Simulation summary

Task: estimate the DFT (PBE) result for ZrVW (space group Imma) (+1.2% biaxial strain in the (010) plane).
Answer: atomic volume 17.8 Å^3/atom

Q: What does MACE-MPA-0 (machine-learned potential) give for HfZr (space group P-6m2, hexagonal) (at 3 GPa)?
A: The atomic volume is 22.4 Å^3/atom.

Task: estimate the DFT (PBEsol) result for MgBi₂TiO₆ (space group R-3, rhombohedral) (+1.5% biaxial strain in the (0001) plane).
Answer: atomic volume 12.5 Å^3/atom

Task: estimate the PET-MAD-S 1.6 (machine-learned potential) result for InGaMgO₄ (space group R3m, rhombohedral) (+1% uniaxial strain along [0001]).
Answer: atomic volume 11.6 Å^3/atom

Task: estimate the optB88-vdW result for rock-salt YS (space group Fm-3m).
Answer: atomic volume 21.2 Å^3/atom
Experiment gives YS (Fm-3m) a volume of 20.65 Å³/atom (diffraction).

Q: What does MACE-MPA-0 (machine-learned potential) give for MoAg (space group Cmmm, orthorhombic) (-1.2% uniaxial strain along [100])?
A: The atomic volume is 16.6 Å^3/atom.

Q: What does DFT-LDA give for BaSrTi₂O₆ (space group P4/mmm, tetragonal) (+1.5% biaxial strain in the (001) plane)?
A: The atomic volume is 12.2 Å^3/atom.

Q: What does PET-OMat-S (machine-learned potential) give for IrCuAl (space group Imma) (at 12 GPa)?
A: The atomic volume is 13.5 Å^3/atom.